First-principles data

According to DFT (PBEsol), ordered AlP0.5As0.5 (R3m, rhombohedral) has an average electron effective mass of 0.31 m_e.
At the DFT (PBEsol) level, LiC (F-43m, cubic) shows an electronic DOS in a window of about ±0.2 eV centered on the Fermi energy of 1.144 states/eV per atom, a Fermi-surface average of vF of 3.579 10⁵ m/s and an energy per atom referenced to the Immm structure of 2526 meV/atom.
At the DFT-LDA level, AlB3Sb4 (P-6m2, hexagonal) shows a V/N of 21.9 Å^3/atom.
At the optB88-vdW level, MgZn4S5 (R3m) (-3.6% uniaxial strain along [11-20], other dimensions held) shows a calculated band gap Eg of 2.47 eV.
According to PET-OMat-S (machine-learned potential), Ru2Ni (P-3m1, trigonal) has a lowest q = 0 optical phonon frequency ν_opt (minus sign if imaginary) of 108.7 1/cm.
According to MACE-MPA-0 (machine-learned potential), NbTa (P4/mmm) (remark: without LO-TO splitting) has a top zone-centre optical mode of 147 1/cm.
According to DFT (PBEsol), Na2HCl (R-3m) (+1% biaxial strain in the (10-10) plane) has an E(ε) − E(0) of 0.166 meV/atom and an average in-plane stress (tensile positive) of 0.435 GPa.
According to DFT (PBEsol), Al4Bi2AsSb (P-42m, tetragonal) has an E_f of -0.05 eV/atom.
According to PBE+D3(BJ), Tl2Ga2S3Se (Pm) has an average electron effective mass of 0.37 m_e.
At the DFT (PBE) level, an atomically thin sheet of ordered In0.5Ga0.5Se (remark: doubtful) shows a valence band maximum below the vacuum level of 5.89 eV.
At the CHGNet 0.3.0 (machine-learned potential) level, BaB6 (Pm-3m, cubic) shows a V/N of 11.1 Å^3/atom. Measurements on BaB6 (Pm-3m) find a volume of 11.11 Å³/atom (diffraction).
According to MACE-MPA-0 (machine-learned potential), TiSiO4 (F-43m) has a polycrystalline shear modulus in the Voigt-Reuss-Hill approximation of 26.73 GPa, a Young's modulus (Voigt–Reuss–Hill average) of 73.93 GPa, an elastic constant C11 of 127.2 GPa, an elastic constant C12 of 94.16 GPa, an elastic constant C44 of 36.92 GPa and a Poisson's ratio νH in the Hill approximation of 0.383.